First-principles data

TiHfAsP (space group P63mc, no. 186) by LDA (VWN) → average DOS within approximately ±0.2 eV of the Fermi level 0.313 states/eV per atom
NiNb2Sb (space group P21/m, no. 11) by HISS → average DOS within approximately ±0.2 eV of the Fermi level 0.453 states/eV per atom
Mn8ZnCo3O16 (space group P-4m2, no. 115) by PBE+U → calculated band gap on the k-point mesh, which may exceed the true gap (0 if below 0.1 eV) 0.00 eV
GaS (space group R-3m), -1% biaxial strain in the (10-10) plane by HSE06+D3 → volume per atom 21.7 Å^3/atom [experimental value: unstrained GaS (P63/mmc): volume 21.57 Å³/atom (diffraction)]
AgNiRhCo (space group Cmm2, no. 35), in the unit cell of RuRhNiAg by DFT-HSE06 → total magnetic moment per atom 0.92 μ_B/atom
AlGaS3 (space group R3m) by N12 (remark: doubtful: it includes the strain energy of another functional's geometry) → E_form -0.71 eV/atom
Ni2Sc7Te2 (space group Imm2, no. 44), -1.5% [100] uniaxial strain by SevenNet-l3i5 (machine-learned potential) → ΔE vs. the undeformed cell 0.628 meV/atom, uniaxial tensile stress (negative in compression) -0.644 GPa
GaInS3 (space group R3m, no. 160) by PET-OMAD-S+D3(BJ) (machine-learned potential) → volume per atom 19.2 Å^3/atom
Co3Ru3WTi (space group P-4m2, no. 115), biaxially strained by +2% in the (100) plane by DFT-r2SCAN → unit cell dimension c 7.538 Å, crystallographic density Dx 11.45 g/cm^3, mean nearest-neighbour (NN) spacing 2.566 Å, shortest bond length from Ti to its first coordination sphere 2.618 Å, maximum first-shell bond length around titanium 2.747 Å, strain component in the direction normal to (100) -2.488 %
TiCu2 (space group Cmcm), +0.75% uniaxial strain along [001] by DFT-r2SCAN → volume per atom 13.1 Å^3/atom
AuSrAs (space group P-6m2, no. 187), at 1.5 GPa by DFT-r2SCAN → lattice parameter along the a axis 4.457 Å, unit cell dimension c 12.69 Å, crystallographic density Dx 8.201 g/cm^3, mean nearest-neighbour (NN) spacing 2.818 Å, shortest bond length from Sr to its first coordination sphere 3.303 Å, maximum first-shell bond length around strontium 3.368 Å
Sc5AsTe4 (space group Immm, no. 71) by DFT-PBEsol (remark: without LO-TO splitting) → highest optical phonon frequency at Γ 265 cm-1
ferberite (iron(II) tungstate), biaxially strained by +1.5% in the (001) plane by DFT-PBEsol → total magnetic moment per atom 0.67 μ_B/atom
Cd4PbS5 (space group I4/mmm, no. 139) by N12 → E_form -0.38 eV/atom
LuGa2Al4P7 (space group Imm2) by PET-OMAD-S (machine-learned potential) → E_form -0.54 eV/atom
Sn4H8N2S2 (space group C2/c), +2% biaxial strain in the (001) plane, other dimensions held by r2SCAN+rVV10 → electron band mass 0.69 m₀